First-principles data

Rb<sub>2</sub>Mn<sub>4</sub>O<sub>9</sub> (P4<sub>2</sub>/m) by PBE+U → net spin moment 0.8 Bohr magnetons per atom
InN (F-43m), at 3 GPa by PET-OMat-S (machine-learned potential) → B<sub>0</sub> 133 GPa; vs expt.: InN (wurtzite, P63mc) at ambient pressure: bulk modulus = 126 GPa
FeCoPtNi (Pmm2) by GGA-PBEsol → net spin moment 1.4 Bohr magnetons per atom; vs expt.: Fe0.25Co0.25Ni0.25Pt0.25 (alloy, Fm-3m): saturation moment per atom = 1.456 μB (50 K, isothermal magnetization curve)
Sn<sub>3</sub>Ge<sub>5</sub> (Pm) by r²SCAN → shortest center-to-vertex distance in the Sn coordination polyhedron 2.599 Å, distance from tin to the furthest atom in its first coordination sphere 2.738 Å
CoCuAl<sub>2</sub> (Cmme), +3% (001) biaxial strain, out-of-plane dimension fixed by GGA-PBE (remark: doubtful) → elastic strain energy 22.80 meV/atom, direction-averaged in-plane stress σ<sub>ip</sub> (positive for tension) 9.696 GPa
SnMoS<sub>4</sub> (P-6m2) by HSE → calculated direct band gap 1.636 eV
LaNi<sub>2</sub>Si<sub>2</sub> (I4/mmm) by rVV10 → average volume per atom 17 Å3/atom
SnSb<sub>2</sub>Te<sub>4</sub>, 2D slab, biaxially strained in plane by -1.5% by HSE06@PBE → calculated direct band gap 0.949 eV
HgZn<sub>5</sub>S<sub>4</sub>Se<sub>2</sub> (Cm) by SevenNet-0+D3(BJ) (machine-learned potential) (remark: without LO-TO splitting) → highest optical phonon frequency at Γ 287 cm-1
willemite-II Si<sub>3</sub>N<sub>4</sub> by GGA-PBE (remark: doubtful: it includes the strain energy of another functional's geometry) → ΔH<sub>f</sub> -1.0 eV atom⁻¹; vs expt.: Si3N4 (β, P63): formation enthalpy = -827.8 kJ/mol
2H-SiGe, (0001) plane strained biaxially by -0.8% by HSE06@PBE → calculated direct band gap 1.229 eV
TiNbCN (R3m) by GGA-PBEsol → ΔH<sub>f</sub> -1.2 eV atom⁻¹
VNiSi (F-43m) by GGA-PBEsol → elastic modulus C<sub>12</sub> 141.5 GPa, elastic modulus C<sub>44</sub> 92.70 GPa, largest local magnetic moment (spin contribution) 0.742 Bohr magnetons
ilmenite-type MgSnO<sub>3</sub> (R-3) by r²SCAN → G<sub>Hill</sub> 84.69 GPa, Young's modulus E in the Hill approximation 216.0 GPa, elastic modulus C<sub>11</sub> 307.6 GPa, elastic modulus C<sub>12</sub> 129.0 GPa, elastic modulus C<sub>13</sub> 84.82 GPa
PbWS<sub>2</sub>Se<sub>2</sub> (Cm) by LDA (remark: doubtful: it includes the strain energy of another functional's geometry) → ΔH<sub>f</sub> -0.3 eV atom⁻¹
SrCr<sub>2</sub>As<sub>2</sub> (I4/mmm) by GGA-PBE → lattice parameter along the a axis 3.926 Å, c-axis length 13.10 Å, density ρ 5.615 g cm⁻³, mean NN distance 2.647 Å; vs expt.: a = 3.918, c = 13.05 Å
AuCuAs (P4/nmm) by GGA-PBEsol → average volume per atom 17 Å3/atom
Rb<sub>3</sub>LiGe<sub>4</sub> (Pnma) by GGA-PBEsol → electron effective mass 0.31 m0
InGa<sub>3</sub>N<sub>4</sub> (P-6m2) by GGA-PBE → average volume per atom 13 Å3/atom
In<sub>7</sub>GaAs<sub>6</sub>Sb<sub>2</sub> (Pm), (100) plane strained biaxially by +1.6% by GGA-PBEsol → elastic strain energy 4.382 meV/atom, direction-averaged in-plane stress σ<sub>ip</sub> (positive for tension) 1.481 GPa
Ta<sub>2</sub>WC<sub>3</sub> (C2/m), -1.2% strain applied along the [010] axis by GGA-PBEsol (remark: doubtful) → elastic strain energy 2.286 meV/atom
HfZr<sub>2</sub>WI<sub>12</sub> (R-3m) by PET-MAD-S 1.6 (machine-learned potential) → lowest Γ-point phonon frequency excluding acoustic modes (imaginary reported as negative) -32.47 cm-1
Sr<sub>3</sub>Zr<sub>2</sub>O<sub>7</sub> (I4/mmm) by GGA-PBE → average volume per atom 15 Å3/atom
Sn (Fm-3m) by GGA-PBEsol → density ρ 7.434 g cm⁻³, mean NN distance 3.347 Å, lattice parameter along the a axis 4.734 Å, ⟨d<sub>NN</sub>⟩ (Sn site, 12-fold coordination) 3.347 Å; vs expt.: Sn (body-centred tetragonal, I41/amd): density = 7.28 g/cm³